compound, space group, system, functional, volume per atom [Å³/atom], measured
intermetallic V₃Pb, "P6₃/mmc, No. 194", -, PBEsol, 15.7, V3Pb (Pm-3n): volume 15.04 Å³/atom (diffraction)
MgZn4O5, P63mc, -, rigid-ion Morse (force field), 11.7, -
magnesium zinc oxide (MgZn₅O₆), "P31m, No. 157", -0.75% biaxial strain in the (0001) plane, SevenNet-l3i5+D3(BJ) (machine-learned potential), 12.0, -
Sn4Ge3Si5, Cm, +1% biaxial strain in the (100) plane, GFN1-xTB (tight binding), 27.1, -